Simulation summary

At the LDA level, monoclinic CuCd₂InS₄ in Cm shows an atomic volume of 22.1 A^3/atom.

According to SevenNet-0 (machine-learned potential), tetragonal Pb₅Bi₂O₂ in P4/mmm (remark: doubtful: it relaxed to a cell whose proportions differ from the given one's by over 8%) has an atomic volume of 28.9 A^3/atom.

At the GGA-PBEsol level, monoclinic ZnCdHg₄S₂Se₄ in Cm (under biaxial strain of +1.5% in the (100) plane) shows an atomic volume of 26.8 A^3/atom.

According to r²SCAN, orthorhombic Ni₅PdSi₃ in Amm2 has an atomic volume of 11.4 A^3/atom.

According to MACE-MPA-0 (machine-learned potential), monoclinic MgPb₂SnTe₄ in P2/m has an atomic volume of 32.6 A^3/atom.

At the rVV10 level, trigonal InTe₂ in P-3m1 shows an atomic volume of 31.9 A^3/atom.

According to GGA-PBEsol, monoclinic Ca₂ZnIn₂ in C2/m has an atomic volume of 25.9 A^3/atom.

According to HSE, monoclinic Be₂Ge₂P₃Sb in C2 has an atomic volume of 19.1 A^3/atom.

According to MACE-MPA-0 (machine-learned potential), Ti6CoGa2 in P-62m has an atomic volume of 15.8 A^3/atom.

At the PET-OMat-S (machine-learned potential) level, orthorhombic Ir₄SiGe in Pmn2₁ shows an atomic volume of 14.2 A^3/atom.

According to r²SCAN, AlHf2NbO8 in I-4m2 (-2.4% biaxial strain in the (001) plane) has an atomic volume of 11.6 A^3/atom.

In the lab, WB4 (P63/mmc) shows a volume of 7.42 Å³/atom (diffraction). According to TM, orthorhombic WB₄ in Immm has an atomic volume of 8.4 A^3/atom.

At the PET-OMat-S (machine-learned potential) level, orthorhombic TiCu₂ in Cmcm shows an atomic volume of 13.5 A^3/atom.

At the MS-B86bl level, L12 Ni₃Ge shows an atomic volume of 11.0 A^3/atom.

At the GGA-PBEsol level, trigonal RbNaIrF₆ in P312 shows an atomic volume of 18.5 A^3/atom.

According to PET-OMat-S (machine-learned potential), HgGeSe in P21/m (remark: doubtful: it relaxed to a cell whose proportions differ from the given one's by over 8%) has an atomic volume of 28.5 A^3/atom.

At the r²SCAN level, monoclinic Ta₂CrFeRu₂ in C2/m (uniaxially strained by +3% along [100]) (remark: doubtful) shows an atomic volume of 14.7 A^3/atom.

At the GFN1-xTB (tight binding) level, anti-CdI2-type Ti2O in P-3m1 (-0.5% uniaxial strain along [0001]) shows an atomic volume of 12.5 A^3/atom.

According to r²SCAN, chalcopyrite ZnSiAs₂ has an atomic volume of 21.5 A^3/atom.

According to MACE-MPA-0 (machine-learned potential), rhombohedral Hf₃Ti₃Ir₂ in R32 (remark: doubtful: it relaxed to a cell whose proportions differ from the given one's by over 8%) has an atomic volume of 17.6 A^3/atom.

At the LDA level, Y3CuSe6 in P-1 shows an atomic volume of 23.3 A^3/atom.

At the SOGGA level, trigonal Au₅Ag₄Sb in P3m1 (under 16 GPa pressure) shows an atomic volume of 17.6 A^3/atom.

According to LDA, Sc6Ru3Au2 in Immm has an atomic volume of 17.5 A^3/atom.

According to r²SCAN, trigonal CaMgZn₂Al₂ in P-3m1 has an atomic volume of 19.8 A^3/atom.